[LDA] NaH₄AsO₅ in #11, Mo_{As}, sublattice concentration 1/4: calculated ε(lowest unoccupied) − ε(highest occupied) = 0.706 eV
[r²SCAN+rVV10] RuTaPb₂O₆ in #148 (remark: doubtful: it includes the strain energy of another functional's geometry): formation energy from the elements = -1.88 eV per atom
[LDA] CuAg₃ in #129, Cuᵢ⁰, copper-rich, 32 atoms/cell (remark: doubtful: it includes the strain energy of another functional's geometry): formation enthalpy = 1.74 eV
[mTASK] RbCsTeF₆ in #143, Fᵢ⁰, calculated in a cell of 27 atoms: cell spin magnetic moment = 1 μB, largest on-site spin moment = 0.283 μB
[HSE06] MoWV₂Si₈ in #10, Hf_{V} (site 2 of 2), sublattice concentration 1/4: density of electronic states g(E) within roughly 0.4 eV on either side of the Fermi level = 0.239 states/eV per atom
[r2SCAN] Hf₂SSe₃, nanosheet: unit-cell parameter a = 3.745 angstrom, b-axis lattice constant = 12.95 angstrom, distance between the outermost atomic planes = 3.263 angstrom
[optB88-vdW] Hf4RhPd3 in Pm, Zn substituting for Pd (site 2 of 3), 1 in 12: density of electronic states g(E) within roughly 0.4 eV on either side of the Fermi level = 0.770 states/eV per atom
[LDA] Ag7Cu in Cmmm, neutral Cu vacancy, 32-atom cell: density of electronic states g(E) within roughly 0.4 eV on either side of the Fermi level = 0.260 states/eV per atom
[MACE-MPA-0 (machine-learned potential)] Al₅ScN₆ in #157, (101̄0)-oriented surface, t_film = 14.3 Å: E_surf = 2.07 J m⁻²
[PBEsol] HfCoF₆ in #148: largest on-site spin moment = 2.652 μB
[r²SCAN+SOC] Sc₄AsTe₃ in #139, (100)-oriented surface, t_film = 5.7 Å: vacuum work function = 3.51 eV
[rev-vdW-DF2] LaYZnAl in F-43m: density of electronic states g(E) within roughly 0.4 eV on either side of the Fermi level = 0.765 states/eV per atom
[OFR2] AlCuPt in #164, Pd_{Pt}, sublattice concentration 1/12: density of electronic states g(E) within roughly 0.4 eV on either side of the Fermi level = 0.339 states/eV per atom
[PET-OMat-S (machine-learned potential)] ScMn6GaGe5 in P-6m2, neutral Mn-on-Ge antisite (site 3 of 4), 39-atom cell, from the pure elements: formation enthalpy = 1.49 eV
[LDA] CrVTi₄N₆ in #12 (remark: doubtful): density of electronic states g(E) within roughly 0.4 eV on either side of the Fermi level = 0.561 states/eV per atom, spin polarization around the Fermi energy = 3.70 %, largest on-site spin moment = 1.986 μB
[HSE06] InTlSe in #12, (100)-oriented surface, t_film = 5.4 Å: calculated VBM–CBM gap = 1.41 eV
[PBEsol] bismuth scandate (BiScO₃) in #161: effective mass of electrons = 0.73 m_0
[PET-MAD-S 1.6 (machine-learned potential)] Al₅Ni₃PtCo in #99, Ga_{Al} (site 5 of 5), sublattice concentration 1/20: energy of substitution = 0.60 eV
[HSE06] Cu₂AgAu₃ in #123, (110)-oriented surface, t_film = 8.0 Å (remark: doubtful): density of electronic states g(E) within roughly 0.2 eV on either side of the Fermi level = 0.273 states/eV per atom
[MS1] NaCl-type tin selenide: mean atomic volume = 27.1 A^3/atom [expt.: volume 27.27 Å³/atom (diffraction)]
[r2SCAN] RhIr₆Mo in #187, V_{Ir}⁰ (site 1 of 2), 24 atoms per supercell, pure elements as reference: formation enthalpy = 1.63 eV
[r2SCAN] RhRuBaP₂ in #119, (100)-oriented surface, t_film = 7.9 Å: ⟨dNN⟩ = 2.486 angstrom, film thickness (nucleus to nucleus) = 6.779 angstrom, minimum atomic pair distance r_min = 2.251 angstrom
[PBEsol] Y₄Ba₃O₉ in #146: mean atomic volume = 16.7 A^3/atom
[r2SCAN] Ca2MgPt4Al3 in P-4m2: unit-cell parameter a = 4.153 angstrom, c-axis length = 10.92 angstrom